First-principles data

LiBiTe2 (P4mm); r2SCAN; volume 31.4 Å3/atom
NaAl(CN2)2 (C2/m); r2SCAN+rVV10; volume 11.0 Å3/atom
tetragonal Ca<sub>3</sub>PbSn<sub>2</sub> (P4/mmm); r2SCAN; volume 28.3 Å3/atom
orthorhombic KCu<sub>2</sub>NbSe<sub>4</sub> (Ama2); r2SCAN+rVV10; volume 25.3 Å3/atom [experiment: volume 25.42 Å³/atom (diffraction)]
orthorhombic Br<sub>2</sub>O (Pna2<sub>1</sub>); r2SCAN+D4; volume 24.2 Å3/atom
cesium hydrogen sulfate (CsHSO4) (P21/m, No. 11); r2SCAN+rVV10; volume 15.4 Å3/atom [experiment: CsHSO4 (P21/c): volume 16.31 Å³/atom (diffraction)]
trigonal CsAu<sub>3</sub>S<sub>2</sub> (P-3m1); r2SCAN; volume 30.0 Å3/atom [experiment: volume 28.11 Å³/atom (diffraction)]
orthorhombic Ba<sub>3</sub>SrSn<sub>3</sub>Si (Amm2); r2SCAN; volume 36.8 Å3/atom
orthorhombic TlF (Imm2); r2SCAN+rVV10; volume 20.5 Å3/atom [experiment: TlF (Pma2): volume 21.63 Å³/atom (diffraction)]
orthorhombic Cd<sub>3</sub>Po<sub>2</sub>Se (Imm2); r2SCAN; volume 35.0 Å3/atom
monoclinic TlPb<sub>5</sub>S<sub>6</sub> (C2/m); r2SCAN; volume 26.4 Å3/atom
YBiTe3 (R3m); r2SCAN+rVV10; volume 34.5 Å3/atom
BaSr (Pm-3m); r2SCAN; volume 60.6 Å3/atom
tetragonal BaZrSe<sub>2</sub> (P4/mmm); r2SCAN; volume 28.6 Å3/atom
orthorhombic BaPtAu<sub>2</sub> (Cmcm); PBE; volume 25.5 Å3/atom
orthorhombic CaSiO<sub>2</sub>(OH)<sub>2</sub> (Fdd2); r2SCAN+rVV10; volume 9.6 Å3/atom